Calculated properties

| formula | space group | system | method | result | experimental value |
|---|---|---|---|---|---|
| VZr$_2$CN$_2$(010) surface | Imm2 | 4.5-Å-thick slab | DFT (PBEsol) | γ$_{surf}$ 1.47 J/m^2 | - |
| CaIn2S4 | I422 | - | DFT (r2SCAN) | volume 24.6 Å^3/atom | CaIn2S4 (Fd-3m): volume = 22.33 Å³/atom (diffraction) |